Calculated properties

TaNbGe$_2$As$_6$ in C2/m
functional: r2SCAN+rVV10
volume: 20.4 Å³/atom

Ba$_2$Mn(OH)$_6$ in P2$_1$/c
functional: r2SCAN+U
volume: 11.0 Å³/atom
lab value: volume 11.10 Å³/atom (298 K, diffraction)

Nb$_3$SbS$_6$ in P6$_3$/mcm
functional: r2SCAN+rVV10
volume: 20.1 Å³/atom

RuS$_2$ in Pnnm
functional: DFT-r2SCAN
volume: 15.4 Å³/atom
lab value: RuS2 (Pa-3): volume 14.72 Å³/atom (diffraction)